Simulation summary

formula & symmetry & system & observed & theory & result \\
\hline
NiCaBN & No. 129 & - & - & GGA-PBEsol & room-temperature resistivity 40.4 micro-ohm cm \\
WMoSr₂O₈ & No. 82 & - & - & GGA-PBEsol & bulk elastic modulus 72 GPa \\
WTaHf₂N₂ & No. 99 & - & - & r²SCAN+SOC & volume 14.3 Å³/atom \\
zinc-blende InP & - & under biaxial strain of +2% in the (110) plane, other dimensions fixed & unstrained InP (sphalerite, F-43m): band gap = 1.35 eV (at Γ) & GW (G0W0 from PBE) & calculated E_gap 0.94 eV \\
AlSb & F-43m & - & shear modulus = 31.9 GPa, Young's modulus = 79.4 GPa (zincblende, isotropic polycrystal average), C11 = 89.4 GPa (cubic ZnS structure), C12 = 43.4 GPa, C44 = 41.55 GPa (sphalerite, 300 K, ultrasonic wave propagation) & PET-OMAD-S (machine-learned potential) & arithmetic mean of the Voigt and Reuss shear moduli 29.28 GPa; E_VRH 72.87 GPa; elastic constant C11 74.31 GPa; elastic constant C12 34.05 GPa; elastic constant C44 37.65 GPa; maximum zone-centre phonon frequency ω_max of the modelled cell 339.8 cm-1 \\
diamond (C) & - & P = 10 GPa & C (Fd-3m) at ambient pressure: volume = 5.67 Å³/atom (313 K, diffraction) & DFT-LDA & volume 5.4 Å³/atom \\
TiB₂ & No. 191 & lattice parameters set to ZrB₂ values & unstrained TiB2 (P6/mmm): resistivity = 6.4 μΩ cm (single crystal, 298 K) & GGA-PBEsol & room-temperature resistivity 12.3 micro-ohm cm \\
Li3Ga2 & R-3m & - & - & PW91 & DOS within ~0.2 eV of EF 0.196 states/eV per atom \\